Computed values

ordered In₀.₅Ga₀.₅Te, 2D sheet | HSE03 | calculated direct gap Eg,dir 1.994 eV
trigonal In₂AlSb₃ [No. 156] | GW (G0W0@PBE) | calculated direct gap Eg,dir 0.746 eV
lead selenite (PbSeO₃), 2D sheet, -1.5% equibiaxial in-plane strain | WC | calculated direct gap Eg,dir 3.913 eV
cubic CSiO₄ [No. 216] | HSEsol | calculated direct gap Eg,dir 7.604 eV
monoclinic SiGeN₂O [No. 4] | HSE06@PBE | calculated direct gap Eg,dir 5.413 eV
cubic Sr₂InVO₆ [No. 225], sheared by +0.75% between the [110] and [001] axes | r²SCAN | calculated direct gap Eg,dir 2.048 eV
cubic titanium dioxide (TiO₂) [No. 227] | GGA-PBE | calculated direct gap Eg,dir 3.266 eV; vs experimental value: TiO2 (anatase, I41/amd): smallest direct gap 3.5 eV
Ge5Si7 [Cm] | r2SCAN+rVV10 | calculated direct gap Eg,dir 1.212 eV
B4 magnesium oxide, P = 4.5 GPa | WC | calculated direct gap Eg,dir 3.455 eV; vs experimental value: MgO (cubic, Fm-3m) at ambient pressure: band gap 7.5 eV
orthorhombic YSc₂N₃ [No. 71], +1% strain applied along the [100] axis | HSEsol | calculated direct gap Eg,dir 1.450 eV
tetragonal ordered HgCl₀.₅I₀.₅ [No. 107] | HSE06@PBE | calculated direct gap Eg,dir 3.333 eV
trigonal ordered In₀.₅Ga₀.₅N [No. 156], +2% equibiaxial strain in (101̄0) | GW (G0W0@PBE) | calculated direct gap Eg,dir 0.474 eV; vs experimental value: In0.5Ga0.5N (alloy, wurtzite, P63mc): band gap 1.75 eV (film, 295 K, optical absorption)